Measurements on unstrained HfSi2 (Cmcm) find a volume of 16.23 Å³/atom (diffraction). C49 hafnium disilicide (ε_biax = +1.5% in the (010) plane) was studied in r²SCAN, where its average volume per atom equals 16.5 Å3/atom.

Mo4S3Se2Te3 [P3m1] was studied in SCAN (remark: doubtful: it includes the strain energy of another functional's geometry), where its ΔE_f equals -0.58 eV per atom.

Zn3CdO2S2 [C2] was studied in r²SCAN, where its direction-averaged optical dielectric constant equals 5.396 and its isotropically averaged refractive index n(λ → ∞) equals 2.323.

Within LDA, CdHg4Te5 [Imm2] (remark: doubtful: it includes the strain energy of another functional's geometry) is found to have a ΔE_f of -0.14 eV per atom.

Rb₂Se (dirubidium selenide) [Fdd2, #43] was studied in HSE06 (remark: without LO-TO splitting), where its highest phonon wavenumber at q = 0 (without LO–TO splitting) equals 112 cm-1.

In₂CS [P4̄m2, #115] was studied in PET-OMAD-S+D3(BJ) (machine-learned potential) (remark: without LO-TO splitting), where its highest phonon wavenumber at q = 0 (without LO–TO splitting) equals 577 cm-1.

Sn2V2CGe3 [Pmm2] (on the lattice of Sn2Si2CGe3) was studied in PBEsol+DMFT, where its calculated E_gap equals 0.00 eV.

Within LDA, Hf₃S₃Se₂Te [P3m1, #156] is found to have an average volume per atom of 22.6 Å3/atom.

Within RPA@r2SCAN, RbLi₂H₃ [Immm, #71] is found to have a ΔE_f of -0.39 eV per atom.

MgHf₃N₄ [Pm3̄m, #221] was studied in LDA, where its D(E) averaged from about 0.2 eV below to about 0.2 eV above E_F equals 0.147 states/eV per atom.

RbNa₂Sc₃Te₆ [Cm, #8] was studied in LAK (remark: doubtful: it includes the strain energy of another functional's geometry), where its ΔE_f equals -1.26 eV per atom.

Within PBEsol, Mn2PtGe [P4/mmm] (-3.6% uniaxial strain along [100]) is found to have an average volume per atom of 13.0 Å3/atom.